Crystal	Space group	Theory	Average volume per atom [Å³ per atom]	measured
SnGe2CSi8	Cm	r²SCAN	19.6	-
NiSb2	Pnnm	PBE	21.6	volume = 20.95 Å³/atom (diffraction)
barium hydride	Pnma, No. 62	PBEsol	17.6	volume = 18.54 Å³/atom (diffraction)
bcc indium	-	r²SCAN+rVV10	26.1	In (I4/mmm): volume = 26.14 Å³/atom (diffraction)
ordered LaMg0.5Zn0.5	P4/mmm, No. 123	PET-MAD-S 1.6 (machine-learned potential)	28.9	-
TaMo3	Fm-3m, No. 225	PET-OMAD-S (machine-learned potential)	15.8	-
HfScN2	P4/mmm, No. 123	AM05	11.2	-
chalcostibite copper antimony disulfide	-	PBE	21.3	volume = 20.70 Å³/atom (diffraction)
Sr2HfNbO6	P4/mmm	PBE	13.8	-
NbSSe	P-3m1, No. 164	PBE+D3(BJ)	19.9	-
Mg2PCl	P3m1, No. 156	PET-MAD-S 1.6 (machine-learned potential)	21.5	-
BaSeS3	P21/m, No. 11	PBEsol	25.9	-
Mg2TiGeO6	R3, No. 146	PBE+U	10.6	-
2H-barium cobaltite	-	PET-OMat-S (machine-learned potential)	13.6	BaCoO3 (P-6m2): volume = 13.11 Å³/atom (diffraction)
Cu6In3ScGa2O12	P-31m, No. 162	PBE	13.3	-
Mg3Sb2P4	P-43m, No. 215	WC	25.7	-